compound & symmetry & system & method & remark & result & experiment \\
\hline
CoIn$_{3}$ & P4$_{2}$/mnm, tetragonal & - & MS2 & doubtful: it includes the strain energy of another functional's geometry & formation energy -0.06 eV/atom & - \\
RuAl & Pm-3m & on the lattice of NiAl & PET-OMat-S (machine-learned potential) & - & longitudinal speed of sound in a polycrystal 7.662 km/s; transverse speed of sound in a polycrystal 4.030 km/s; elastic Debye temperature 585.8 K & - \\
galena (PbS) & - & - & PBE & - & volume 27.0 Å³/atom & volume 25.91 Å³/atom (150 K, diffraction) \\
AgAlSSe & R3m & -3% biaxial strain in the (0001) plane & revPBE+D3(BJ) & without LO-TO splitting & highest zone-center phonon frequency 577 cm-1 & - \\
LiCo$_{6}$P$_{4}$ & P-6m2, hexagonal & -3% biaxial strain in the (11-20) plane, other dimensions held & PBE & - & mean distance to the nearest neighbour 2.203 Å; shortest distance from Co to its first shell of neighbours 2.115 Å; longest distance from Co to its first shell of neighbours 2.590 Å & - \\
Ru4Ge3Pb & R3 & - & PBE & - & density 10.87 g/cm³; mean distance to the nearest neighbour 2.522 Å; lattice constant a 6.998 Å; lattice constant c 8.963 Å; mean distance from the Pb site to its 4 nearest neighbours 2.666 Å & - \\
In$_{2}$AlN$_{3}$ & P3m1, trigonal & +2% biaxial strain in the (10-10) plane & PBEsol & - & volume 14.1 Å³/atom & - \\
CuF$_{2}$ & - & nanosheet, on the lattice of AgF2 & r2SCAN & - & electron affinity 6.84 eV & - \\
Ba3IrMn2O9 & R3m & -4.5% biaxial strain in the (0001) plane, other dimensions held & MACE-MPA-0 (machine-learned potential) & - & energy relative to the unstrained cell 39.62 meV/atom; mean in-plane stress, positive in tension -11.21 GPa & - \\
6H-ZnS & P6$_{3}$mc, hexagonal & - & MACE-MPA-0 (machine-learned potential) & - & volume 20.2 Å³/atom & ZnS (10-layer polytype, P63mc): volume 19.76 Å³/atom (diffraction) \\
face-centered cubic Cu & - & - & PBE & - & bulk modulus 142 GPa & bulk modulus 137 GPa (fcc, 298 K) \\
SnSi$_{3}$O$_{8}$ & Immm, orthorhombic & -1% biaxial strain in the (001) plane & PBE & - & hole mass (harmonic mean over directions) 1.401 m_e; energy relative to the unstrained cell 4.533 meV/atom; mean in-plane stress, positive in tension -7.566 GPa & - \\
PbSe$_{2}$O$_{5}$ & P2$_{1}$/c, monoclinic & -1.5% uniaxial strain along [010] & r2SCAN+rVV10 & - & mean electron effective mass 1.64 m_e & - \\
Mg$_{2}$STe & P3m1, trigonal & +2.4% biaxial strain in the (11-20) plane, other dimensions held & PBE & - & calculated band gap 1.30 eV & - \\
Mn3CoSi4 & R3 & - & PBE & - & net magnetic moment 0.23 μB/atom & - \\
Co$_{2}$MoVP$_{4}$ & P-6m2, hexagonal & - & MACE-MPA-0 (machine-learned potential) & - & lowest optical phonon at the zone centre (negative if imaginary) 126.3 cm⁻¹ & - \\